Computed values

formula, symmetry, case, method, remark, result, experiment
K3PdHg2(101) surface, Pnma, -, r2SCAN, -, work function 2.05 eV, -
AgCd15O8Te8, C2, -, r2SCAN, -, density 6.44 g/cm³; energy above competing phases 158 meV/atom; cohesive energy 2.60 eV/atom, -
Ta2Ru(001) surface, I4/mmm, -, RPBE, -, adsorption energy of CO by RPBE -1.544 eV, -
Sc2Ti2O7, C2/m, -, "r2SCAN, harmonic", -, "lowest optical phonon at Γ (negative if imaginary) by r2SCAN 103 cm⁻¹; highest phonon at Γ without the LO shift by r2SCAN 886 cm⁻¹; lowest phonon among the waves that double the cell (negative if imaginary) by r2SCAN 75 cm⁻¹; most imaginary phonon (negative, or 0 if there is none) by r2SCAN 0 cm⁻¹; top of the phonon spectrum by r2SCAN 995 cm⁻¹; mean phonon frequency by r2SCAN 387 cm⁻¹", -
CuGeAsSe, Pca21, -, r2SCAN+rVV10, -, shear modulus 35 GPa; Young's modulus 90 GPa, -
Zn3SeS2, Cc, -, r2SCAN, -, "density-of-states mass of the electrons 0.17 mₑ; density-of-states mass of the holes 1.41 mₑ; electrons' least distance to the next band, among the states near their edge 1.05 eV; electron mass in the lightest direction 0.18 mₑ; electron mass in the heaviest direction 0.18 mₑ; distance from the electrons' edge to the other spin's 0.00 eV", -
ordered BeGeAs1.5P0.5, C2, -, HSE06, -, calculated least direct gap 1.69 eV; calculated band gap with spin-orbit coupling 1.22 eV; density 4.55 g/cm³; energy above competing phases 4 meV/atom, -
Co13Pd2, P-1, -, r2SCAN, -, shear modulus 81 GPa; Young's modulus 214 GPa, -
TiS3, P21/m, -, DD-RSH-CAM, -, calculated band gap 1.18 eV, band gap = 1.0 eV
Sr7CdAl12O24Se2(12-32) surface, R3m, -, r2SCAN, -, surface energy 1.29 J/m², -
V3Si2O8(100) surface, P21/c, -, r2SCAN+rVV10, -, surface energy 1.05 J/m², -
HfTi2N3(103) surface, Immm, -, r2SCAN, -, adsorption energy of whole H2 in r2SCAN -0.13 eV, -
ordered ZnTe0.2S0.8, R3m, -, r2SCAN+rVV10, -, density 4.61 g/cm³; energy above competing phases 54 meV/atom; cohesive energy 3.15 eV/atom, -
Cu3PSe2S2, Pmn21, Ru on the Cu site (Ru_Cu), "the study of a defect (r2SCAN, against HSE06's band edges)", -, "defect's formation energy in mid-gap, under the growth that favours it 3.03 eV; defect's formation energy in mid-gap on its cheapest site, under the growth that favours it 3.03 eV", -
cubic SrTiO3, -, -, r2SCAN, -, density 5.10 g/cm³; energy above competing phases -46 meV/atom, density = 5.13 g/cm³ (specific gravity)
Tm2Te5, Cmcm, -, r2SCAN+rVV10, -, bulk modulus 52 GPa, -
HfZr3O, R-3, (11-23) surface, r2SCAN, -, surface energy 2.05 J/m², -
beta-ZrNCl, -, -, r2SCAN+rVV10, -, bulk modulus 55 GPa, -
δ3-MoN(10-10) surface, -, -, RPBE, -, adsorption energy of H by RPBE -0.52 eV, -
Mn5Co3, Cmmm, -, r2SCAN+rVV10, -, largest atomic moment 3.33 μB; magnetisation 1.69 T; size of the spin polarisation at Fermi level 87 %, -
BiBO3, P21/c, -, G0W0 from r2SCAN (with r2SCAN's spin-orbit coupling added), -, calculated least direct gap by G0W0 with spin-orbit coupling 4.77 eV; calculated excess of the least direct gap over the band gap by G0W0 with spin-orbit coupling 0.10 eV, -
Cs4KBi4, C2/m, -, r2SCAN+rVV10, -, net magnetic moment 0.00 μB per atom, -
Sr3CuZr4(AsO4)8, P1, -, PBEsol, -, bulk modulus 54 GPa, -
HgMoTe2, R3m, -, r2SCAN, -, net magnetic moment 0.00 μB per atom, -
LuNb2B4, Immm, -, r2SCAN, -, net magnetic moment 0.00 μB per atom, -
GeSiTe3, P-31m, -, r2SCAN, -, density 5.32 g/cm³; energy above competing phases 27 meV/atom; cohesive energy 3.13 eV/atom; states at Fermi level 0.48 per eV per atom, -
Li6MnCl8, Fm-3m, -, r2SCAN+U, -, net magnetic moment 0.00 μB per atom, -
Sr2Hf3O8, C2/m, -, r2SCAN, without LO-TO splitting, highest zone-center phonon frequency 662 cm⁻¹, -
Cs2In7Sb, P-4m2, -, r2SCAN+rVV10, -, shear modulus 13 GPa; Young's modulus 34 GPa, -
double perovskite Ba2ScSbO6, -, -, r2SCAN+rVV10, -, bulk modulus 159 GPa, -
Y3AgN, Pm-3m, -, r2SCAN, -, largest atomic moment 0.12 μB; magnetisation 0.13 T; size of the spin polarisation at Fermi level 34 %; lead of parallel spins over the best other order 12 meV per magnetic atom, -
Ti2TcRh, Fm-3m, neutral Ti vacancy, r2SCAN, -, change of the net moment by a vacancy 0.00 μB, -